According to PBEsol, a neutral Sn vacancy (V_Sn) in GeSiCSn (Pmn21) (32-atom supercell) (remark: doubtful: the result may have an error that comes from the set-up or the analysis) has a mean radial shift ⟨Δr⟩ of the defect's first neighbours (negative if inward) of 0.315 angstrom. At the PBE+D3(BJ) level, the (10-10) facet of NiAs-type CuSn (14.1 Å thin film) (remark: doubtful: it includes the strain energy of another functional's geometry) shows a surface energy γ of 1.29 J/m2. According to r2SCAN+D3(BJ), orpiment (As2S3) (P21/c) has a computed minimum direct band gap of 2.391 eV. When As2S3 (phase not stated) is measured, the smallest direct gap is 2.9 eV (single crystal, 10 K, strong direct-transition edge, optical absorption). According to PBE, the (11-20) facet of ordered AlAs0.5P0.5 (P3m1) (9.8 Å thin film) has an electron affinity of 3.99 eV. According to r2SCAN, double perovskite barium yttrium niobate has a computed minimum direct band gap of 3.523 eV. As measured, it has a band gap of 3.8 eV (powder, diffuse reflectance). According to PBE, Si substituting for B in a sheet of BP (1 in 16) has an electron affinity of 4.66 eV. At the PBE+D3(BJ) level, a sheet of 3R-MoS2 (R3m) (4 layers) shows a nearest-neighbor distance averaged over all atoms of 2.400 angstrom, a thickness d from the bottommost to the topmost atom of 21.16 angstrom and a mean interlayer distance of 6.010 angstrom. At the HSEsol level, a neutral In-on-Se antisite in a sheet of In2SeS (36-atom cell) (remark: doubtful: the k-mesh, or the interpolation on it, may be too coarse) shows a computed max. energy gap near EF of 0.539 eV and a computed gap between the highest occupied and lowest unoccupied levels of 0.000 eV. At the PBE level, a neutral As-on-Te antisite in LaAsTe (Pnma) (24-atom cell, from the pure elements) (remark: doubtful: it includes the strain energy of another functional's geometry) shows a formation energy E_f of 1.10 eV. At the PET-MAD-S 1.6 (machine-learned potential) level, a Bi-for-Sr substitution (Bi_Sr) in cubic perovskite strontium titanium oxide (sublattice concentration 1/8) shows a substitutional energy of 6.03 eV. At the r2SCAN+D3(BJ) level, a N-for-O substitution (N_O) (site 3 of 3) in beta-gallia (C2/m) (sublattice concentration 1/18) shows a substitutional energy of 4.62 eV. At the PBE0@PBE level, the (100) facet of ordered Hg0.5Zn0.5F2 (Cmmm) (14.0 Å thin film) shows a computed minimum direct band gap of 4.332 eV. At the PW91 level, an atomically thin sheet of H2NiO2 (P-3m1) (2 monolayers) shows a largest single-site spin moment (m_max) of 1.628 μB. At the r2SCAN+D3(BJ) level, an atomically thin sheet of ordered ZrS0.5Se1.5 (Cm) (2 monolayers) shows a nearest-neighbor distance averaged over all atoms of 2.625 angstrom, a thickness d from the bottommost to the topmost atom of 9.313 angstrom and a mean interlayer distance of 6.133 angstrom. According to PBE, the (110) facet of Ga2RuLi (Fm-3m) (6.4 Å thin film) has a density of electronic states g(E) within roughly 0.2 eV on either side of the Fermi level of 0.493 states/eV per atom. According to PBE+D3(BJ), trigonal elemental selenium (P3221) has a lattice parameter a of 4.059 angstrom and a unit-cell parameter c of 5.137 angstrom. In experiments on Se (P3221), a = 4.368, c = 4.958 Å (trigonal chain structure, x-ray diffraction). At the PBEsol level, In2O3 (C2/m) shows a computed E_gap of 0.95 eV. Measurements on In2O3 (cubic, Ia-3) find a band gap of 2.8 eV (direct). At the PBE level, InNaF4 (R-3m) shows a cell volume per atom of 13.4 Å^3/atom. According to HSE06@PBE, the (001) surface of YNbO4 (P2/c) (5.3 Å film) has a computed minimum direct band gap of 5.966 eV. As measured, bulk YNbO4 (monoclinic fergusonite, C2/c) has a band gap of 4.56 eV (powder, 300 K, diffuse reflectance). At the PBE level, a neutral Hf vacancy (V_Hf) (site 1 of 2) in ordered Hf0.75Zr0.25O2 (P-4m2) (48-atom supercell) shows a net spin magnetic moment per cell of 4.001 μB and a largest single-site spin moment (m_max) of 0.545 μB. According to LDA, FeCoNi2B2 (Fmm2) has a net spin moment of 0.42 Bohr magnetons per atom. According to PBEsol, an atomically thin sheet of ReNa2I4Br2 has a ΔEf of -0.79 eV/atom. At the LDA level, a sheet of skippenite (Bi2Se2Te) (R-3m) (1 layer) shows an electron affinity of 5.04 eV. At the PBEsol+D3 level, 2H beta-gallium(II) selenide shows a computed max. energy gap near EF of 0.857 eV and a computed gap between the highest occupied and lowest unoccupied levels of 0.857 eV. In experiments on GaSe (P63/mmc), the band gap is 2.0 eV. At the r2SCAN level, the (100) surface of NiZnAs2Te2 (Pmn21) (6.5 Å film) (remark: doubtful: it includes the strain energy of another functional's geometry) shows a surface energy γ of 0.39 J/m2. According to PBEsol, the (001) facet of ordered CoGe0.5Si0.5 (P21) (17.9 Å thin film) has a surface energy γ of 2.22 J/m2. At the r2SCAN level, the (100) facet of famatinite-type Cu3SbSe4 (5.7 Å thin film) (remark: doubtful: it includes the strain energy of another functional's geometry) shows a surface energy γ of 0.57 J/m2. At the PBE0 level, a neutral S vacancy (site 5 of 8) in a sheet of BiIr2NbS8 (36-atom cell) (remark: doubtful) shows an electron affinity of 5.43 eV. At the PBE level, W substituting for Ti (site 1 of 2) in TaTiNb2C2 (P3m1) (16.7% W) shows a lattice parameter a of 3.109 angstrom, a unit-cell parameter c of 19.79 angstrom, an average nearest-neighbor distance at the 3-coordinate dopant site of 2.121 angstrom and a ΔV_atom/V_atom of -0.256 %. At the SevenNet-l3i5 (machine-learned potential) level, ordered Ta0.5Nb0.5C (P-6m2) shows a ΔEf of -0.17 eV/atom. At the PET-MAD-S 1.6 (machine-learned potential) level, Pb3SSeTe (P3m1) shows a bulk modulus B of 47 GPa. According to PBE, the (110) surface of In2PAs (I-42d) (4.3 Å film) has a computed minimum direct band gap of 1.683 eV.